DFT results

GaAlPSb (space group R3m), neutral Ga-on-P antisite, 28-atom cell | PBE | density of states within about 0.4 eV of the Fermi level: 0.217 states/eV per atom
MgSn3O4 (space group I4mm), freestanding sheet, layer number N = 1 | PBE+D3(BJ) | formation energy: -1.45 eV/atom
GaSe (space group P-6m2), sheet, 3 layers | PBE+D3(BJ) | ionization energy: 5.28 eV; vs experiment: GaSe (P-6m2): ionisation energy = 5.4 eV (ultraviolet photoemission in ultrahigh vacuum)
SiGe (space group R3m), neutral Si vacancy (next to 1 Ge and 3 Si), under +2.4% of biaxial strain in the (0001) plane ({111} on the underlying cubic axes), 32-atom cell, Si-rich | LDA | formation energy: 3.05 eV
GeSSe (space group P3m1), sheet, 3 layers | MACE-MPA-0+D3(BJ) (machine-learned potential) | cleavage energy: 0.49 J/m2
Ge (germanium) (space group P6_3/mmc), (0001) surface plane, 17.4-Å-thick slab | r2SCAN+SOC | density of states within about 0.2 eV of the Fermi level: 0.362 states/eV per atom
Mg2PCl(11-20) (space group P-6m2), 9.0-Å-thick slab | HSE06@PBE | electron affinity: 2.88 eV
InAlPSb (space group Pmm2) | PBE | formation energy: -0.24 eV/atom
K3Au3Sb2 (space group R-3m) | LDA | theoretical widest gap near the Fermi level: 1.044 eV | theoretical gap between filled and empty levels: 1.044 eV
Zn3S2Se (space group R3m), point defect S_Se⁰, 24-atom supercell, referenced to the pure elements | PBEsol | formation energy: -0.35 eV
CuS2 (copper disulphide) (space group Pa-3), point defect Se_S, doped with 12.5% selenium | r2SCAN | lattice constant a: 5.832 Å | mean distance from the doped site to its nearest neighbour: 2.167 Å | change in volume per atom: 2.498 %
Sc5InN6(1 0 0) (space group C2/m), 4.8-Å-thick slab | PBE | work function: 3.07 eV
HfTiN (space group Cmmm) | PBE | formation energy: -1.34 eV/atom
GeSb2S4 (space group R3m) | rVV10 | theoretical widest gap near the Fermi level: 0.220 eV | theoretical gap between filled and empty levels: 0.220 eV
Sc2CSe (space group R3m), point defect V_C⁰, 28-atom supercell, referenced to the pure elements | MACE-MPA-0 (machine-learned potential) | formation energy: -0.35 eV
Cs4Ba3Na5 (space group Amm2) | LDA | formation energy: 0.09 eV/atom
ordered SnS1.75Se0.25 (space group P1), point defect Se_Sn⁰ (site 4 of 4), simulation box of 24 atoms | LDA | theoretical widest gap near the Fermi level: 0.637 eV | theoretical gap between filled and empty levels: 0.637 eV
WMoSTe3 (space group P3m1), point defect Nb_Mo, 1/4 substitution | rev-vdW-DF2 (remark: doubtful: the moment doesn't fit the electron count, so bands are partly filled on this k-mesh) | net spin moment of the cell: 0.593 μB | largest spin moment on one atom: 0.082 μB
HfSiN2O (space group P21), Ga substituting for Si, 1 in 6 | r2SCAN | net spin moment of the cell: 1 μB | largest spin moment on one atom: 0.428 μB
Fe2GaN3 (space group Imm2) | PET-OMat-S (machine-learned potential) (remark: without LO-TO splitting) | highest zone-center phonon frequency: 609 cm-1
ordered AlSb0.5As0.5 (space group P-4m2) | GW (G0W0 from PBE) | theoretical band gap: 1.26 eV
TiSnS2Se2 (space group Pm) | BLYP (remark: doubtful: it includes the strain energy of another functional's geometry) | formation energy: -0.66 eV/atom
LiAlF4 (lithium aluminum tetrafluoride), (110) slab, ~9 Å thick, outermost F replaced by Br | HSE06@PBE | theoretical band gap: 5.86 eV
LaYAl2O6 (space group R32) | PBEsol | volume: 10.6 Å³/atom
Hf2Zr2C3 (space group R3m), point defect V_C⁰ (site 3 of 3), simulation box of 28 atoms | PBEsol | mean outward shift of the defect site's first shell of neighbours: 0.068 Å | largest shift of a host atom: 0.107 Å
Au4N3Br2Cl (space group C2) | PBE+D3(BJ) (remark: doubtful: it includes the strain energy of another functional's geometry) | energy of mixing from Au4N3Cl3 and Au4N3Br3 in the C2 structure: 6.862 meV/atom
Li3GdAg4 (space group Im-3m) | LAK | volume: 21.2 Å³/atom
wurtzite MgSe (space group P63mc) | PET-OMat-S (machine-learned potential) | formation energy: -1.26 eV/atom; vs experiment: MgSe (phase not stated): formation enthalpy = -65.2 kcal/mol (298 K)
AgSiF6 (space group P-1), freestanding sheet, layer number N = 1 | PBE+D3(BJ) | formation energy: -2.25 eV/atom
Cs5AgS3 (space group P-62m) | PBE | hole mass (harmonic mean over directions): 2.321 m_e
ordered Hg0.25Zn0.75S (space group P-4m2), point defect Sb_Hg, +1.2% biaxial strain in the (001) plane (indexed on the ordered cell), 1 in 4 | PBEsol | substitution energy: 2.01 eV
ordered In0.5Al0.5N(1 1 0) (space group I-42d), 6.6-Å-thick slab | PBEsol | ionization energy: 5.31 eV